Within HSE06, ordered Sn0.5Ge2Si0.5N4 (No. 216) is found to have a calculated maximum bandgap in the neighbourhood of the Fermi energy of 3.254 eV and a calculated energy of the lowest unoccupied state relative to the highest occupied state of 3.254 eV.
Mg_Li in LiH2AsOF6 (No. 74) (1 in 4) was studied in PBEsol, where its calculated maximum bandgap in the neighbourhood of the Fermi energy equals 2.954 eV and its calculated energy of the lowest unoccupied state relative to the highest occupied state equals 0.277 eV.
Gallium-site vanadium in corundum-type gallium oxide (1 in 16) was studied in GW (G0W0 from r2SCAN), where its calculated maximum bandgap in the neighbourhood of the Fermi energy equals 2.570 eV and its calculated energy of the lowest unoccupied state relative to the highest occupied state equals 2.514 eV. When undoped Ga2O3 (α, corundum, R-3c) is measured, the band gap is 5.1 eV.
Within HSE06, BeHg3S4 (No. 1) is found to have a calculated maximum bandgap in the neighbourhood of the Fermi energy of 1.144 eV and a calculated energy of the lowest unoccupied state relative to the highest occupied state of 1.144 eV.
SrAsH (No. 11) was studied in r2SCAN, where its calculated maximum bandgap in the neighbourhood of the Fermi energy equals 0.912 eV and its calculated energy of the lowest unoccupied state relative to the highest occupied state equals 0.912 eV.
KSrBrI2 (No. 63) was studied in HSE06, where its calculated maximum bandgap in the neighbourhood of the Fermi energy equals 4.831 eV and its calculated energy of the lowest unoccupied state relative to the highest occupied state equals 4.831 eV.
sodium azide (NaN3) (No. 166) was studied in HISS, where its calculated maximum bandgap in the neighbourhood of the Fermi energy equals 5.897 eV and its calculated energy of the lowest unoccupied state relative to the highest occupied state equals 5.897 eV.
Neutral Te_Cd in ordered Cd0.25Hg0.75Se0.75Te0.25 (No. 160) (32-atom cell) was studied in HSE06 (remark: doubtful: the step to a band edge, which was taken from another method's bands, may not hold here), where its calculated maximum bandgap in the neighbourhood of the Fermi energy equals 0.324 eV.
Within HSEsol, Ge substituting for Ru in Ba2LaRuO6 (R-3) (1 in 4) (remark: not the ground state) is found to have a calculated maximum bandgap in the neighbourhood of the Fermi energy of 0.625 eV, a net μ_spin per cell of 2 μB and a maximum site-projected spin moment of 0.526 μB.
SrCaNI (No. 160) was studied in DD-RSH-CAM, where its calculated maximum bandgap in the neighbourhood of the Fermi energy equals 3.576 eV and its calculated energy of the lowest unoccupied state relative to the highest occupied state equals 3.576 eV.
xenotime-type scandium arsenate was studied in LAK, where its calculated maximum bandgap in the neighbourhood of the Fermi energy equals 4.801 eV and its calculated energy of the lowest unoccupied state relative to the highest occupied state equals 4.801 eV.
bismuth monobromide (BiBr) (No. 2) was studied in MGGAC, where its calculated maximum bandgap in the neighbourhood of the Fermi energy equals 1.135 eV and its calculated energy of the lowest unoccupied state relative to the highest occupied state equals 1.135 eV. As measured, BiBr (C2/m) has a band gap of 0.26 eV (4.2 K, scanning tunnelling spectroscopy away from step edges).